How well do first-principles methods describe Cs4Mo5O15(P2O7) (C2221)?

### Volume
| source | value | notes |
|---|---|---|
| DFT-r2SCAN | 18.78 Å³/atom | calculated |
| measured | 18.24 Å³/atom | 296 K, diffraction |